First-principles data

W2FeB2 (P4/mbm), +0.5% uniaxial strain along [001] by PET-OMat-S (machine-learned potential) → average volume per atom 11 Å3/atom
lutetium disilicate (C2/m) by HSE06+BSE (remark: doubtful) → binding energy E_bind of the lowest momentum-direct exciton 0.953 eV, lowest bright exciton energy 5.541 eV, n_BSE(589 nm) 1.780; vs expt.: Lu2Si2O7 (C2/m): refractive index 1.74 (Ce-doped)
SrPd3Ge (Imma) by PBEsol → bulk modulus K 87 GPa
bcc vanadium metal, +2% biaxial strain in the (111) plane by r2SCAN → average volume per atom 13 Å3/atom; vs expt.: unstrained V (Im-3m): volume 13.88 Å³/atom (diffraction)
ScAgSnS4 (Imma) by r2SCAN+D3(BJ)-ATM → average volume per atom 22 Å3/atom
Si4AsN3O2 (Cc), P1 order with 31% unlike pairs by LDA (remark: doubtful: it includes the strain energy of another functional's geometry) → ΔH_f -1.5 eV/atom
GaIn4AsSb4 (R3m), +0.5% uniaxial strain along [0001] by PET-OMAD-S (machine-learned potential) → average volume per atom 32 Å3/atom
LaY2O4 (Cmcm), -0.75% biaxial strain in the (001) plane by MACE-MPA-0 (machine-learned potential) → average volume per atom 15 Å3/atom
C16H12N8Se2 (P-1) by HSE06+D3 → average volume per atom 11 Å3/atom
Gd3Pd3AlGa2 (Amm2) by PET-OMat-S (machine-learned potential) → average volume per atom 21 Å3/atom
SrWNiAs2 (I-4m2) by rMS-RPBEl (remark: doubtful: it includes the strain energy of another functional's geometry) → ΔH_f -0.4 eV/atom
Co7Sn (Fm-3m) by MACE-MPA-0 (machine-learned potential) → bulk modulus K 176 GPa